Measurements on Sn2Rh (I4/mcm) find a = 6.41, c = 5.656 Å (C16, phase stable above 500 C). revPBE+D3 predicts that Sn2Rh in I4/mcm has a unit-cell parameter a of 6.391 Å and a cell length c of 5.642 Å. When MgF2 (P42/mnm) is measured, a = 4.621, c = 3.05 Å (sellaite, rutile type, 291 K, X-ray diffraction). revPBE gives rutile MgF2 in P42/mnm a unit-cell parameter a of 4.763 Å and a cell length c of 3.126 Å. Experimentally, Te (P3121) has a = 4.457, c = 5.929 Å (trigonal, 300 K). r2SCAN+D3 gives trigonal Te in P3121 a unit-cell parameter a of 4.479 Å and a cell length c of 5.932 Å. Experimentally, As2S3 (P21/c) has a = 4.263, b = 9.606, c = 12.184 Å (monoclinic alpha (orpiment), 300 K, P21/c setting, synchrotron powder XRD, on the paper's own axes). r2SCAN+rVV10 gives orpiment (As2S3) a unit-cell parameter a of 4.280 Å, a b of 9.634 Å, a cell length c of 12.196 Å and a lattice angle β of 110.06 °.